Calculated properties

r²SCAN predicts that Li4SrCu2 (Cmmm) has a magnetic moment per atom of 0.00 μ_B/atom.
r2SCAN+rVV10 predicts that the lithium lutetium sulfide LiLuS₂ (R3̄m) has an electron density-of-states effective mass of 1.15 m₀, a hole DOS mass of 2.40 m₀, a minimum energy separation to the next conduction band for states near the CBM of 2.91 eV, an effective electron mass mn* in the direction of lowest mass of 0.41 m₀, a heaviest principal electron mass of 0.55 m₀ and a magnitude of the exchange splitting of the conduction band edge of 0.00 eV.
r²SCAN predicts that the magnesium mercury oxide MgHgO₂ (R3̄m) has an atomic volume of 13.3 Å^3/atom.
r2SCAN+rVV10, against HSE06's band edges gives an iron atom occupying a silicon lattice site (Fe(Si)) in MgAg₂SiTe₄ (I4̄2m) a donor ionization energy of 1.39 eV, an acceptor ionization energy ΔEA from the valence band edge of 0.43 eV, a deepest defect level measured from the nearest band edge of 0.43 eV, a defect emission peak energy of 0.94 eV and a classical capture barrier of 3.71 eV.
r2SCAN+rVV10 predicts that the lithium neodymium sulfide LiNdS₂ (P2₁/c) (remark: 4f moments left out) has a magnetic moment per atom of 0.00 μ_B/atom.
r²SCAN gives the (112) surface plane of palladium thallium arsenide Pd₅TlAs (P4/mmm) (remark: on (112), nearest to Pd) an Ea(H₂S* dissociation, r2SCAN) of 0.14 eV, a r2SCAN saddle-point energy for H₂S dissociation of -0.72 eV and a r2SCAN final-state (FS) energy of H₂S split into neighbouring adsorbates of -1.17 eV.
RPBE gives the (11-20) surface of NiAuIn2 (P-3m1) (no spin) a work function φ of 4.08 eV.
GGA-PBEsol predicts that the (303̄1) surface plane of Ba-Al compound BaAl₅ (P6/mmm) has a surface energy of 0.90 J/m².
r²SCAN gives the indium gallium oxide In₃GaO₆ (Ia3̄) (no spin) a D_calc of 6.91 g cm⁻³ and a cohesive energy of the solid of 4.56 eV atom⁻¹.
r²SCAN gives Ruddlesden–Popper antiperovskite Li₇O₂Br₃ an atomic volume of 13.9 Å^3/atom. Measurements on it find a volume of 14.66 Å³/atom (diffraction).
r2SCAN+rVV10 predicts that the rhodium indium antimonide RhIn₃₁Sb₃₂ (P4̄3m) has an atomic volume of 34.3 Å^3/atom.
r2SCAN+rVV10 gives Al2S3 (R-3m) a sliding energy barrier of 1.53 meV/Å^2.